Calculated properties

crystal & symmetry & system & method & electron affinity [eV] & experimental value \\
\hline
NpOS & #129 & (100) surface, thickness t = 7.5 Å & r2SCAN meta-GGA & 4.36 & - \\
CdS & R3m & (11-20) surface, 8.2 Å film & r2SCAN+D3(BJ)-ATM & 4.12 & CdS (P63mc): electron affinity 4.8 eV (single crystal, photoemission) \\
strontium platinum hydride SrPtH$_4$ & #71 & (001) surface, thickness t = 7.0 Å & WC & 4.08 & - \\
BaSrZn2Sn2 & P-3m1 & (11-20) surface, 4.6 Å film & optPBE-vdW & 3.02 & - \\
InAsF$_6$ & #148 & (11$\bar{2}$0) surface, thickness t = 3.8 Å & r2SCAN meta-GGA & 3.26 & - \\
anatase (TiO$_2$) & - & (110) surface, thickness t = 6.7 Å & DFT-LDA & 4.59 & TiO2 (anatase, I41/amd): electron affinity 4.1 eV (conduction band minimum relative to vacuum) \\
Zn5S3Se2 & Imm2 & (100) surface, 5.8 Å film & DFT (PBEsol) & 3.72 & - \\
ZrGe$_2$O$_6$ & #162 & (10$\bar{1}$0) surface, thickness t = 12.7 Å & HSE06 hybrid DFT & 3.62 & - \\